Simulation summary

When B4P3As (space group R3m) is calculated with LDA, the harmonic average of the effective mass of holes over crystal directions is 0.282 m_e.
When C18H4F4N4Te4 (space group P-1) is calculated with rVV10 (remark: doubtful), the electron effective mass is 1.72 m_e.
When AlPrBaO4 (space group Fmm2) is calculated with r²SCAN (remark: doubtful: the cell isn't fully relaxed), the V/N is 13 Å³ per atom.
We ran LDA on RbVN2 (space group Fd-3m) (on the lattice of CsVN2) (remark: doubtful) and found that its harmonic average of the effective mass of holes over crystal directions is 0.252 m_e.
We ran r²SCAN on MoCs2Br5I (space group I4mm) (-2.25% equibiaxial strain in (001), other strain components zero) and found that its net spin moment is 0.2 μB per atom.
When Na3Ba3As2Bi (space group P-62m) (external pressure of 4.5 GPa) is calculated with HSE06, the theoretical band-gap energy is 1.3 eV.
When Fe2CuNb3 (space group P4/mmm) is calculated with r²SCAN, the optical reflectance for 589 nm light is 56.09 % and the RI at 193 nm is 1.151.
When MgBa2SeO6 (space group Fm-3m) (-2.4% isotropic strain within the (001) plane) is calculated with GGA-PBEsol, the V/N is 12 Å³ per atom.
We ran GGA-PBEsol on IrGe (space group Pnma) (external pressure of 6 GPa) and found that its theoretical band-gap energy is 0.0 eV. Experiment gives IrGe (Pnma) at ambient pressure a band gap of 0 eV (a metal, no gap).
We ran rev-vdW-DF2 on Pb5C3Ge2 (space group P3m1) and found that its theoretical band-gap energy is 0.0 eV.
When Cu2SrSiSe4 (space group I222) is calculated with r²SCAN, the V/N is 24 Å³ per atom.
When HfSSe (space group C2/m) is calculated with HSE06+D3(BJ), the theoretical band-gap energy is 1.4 eV.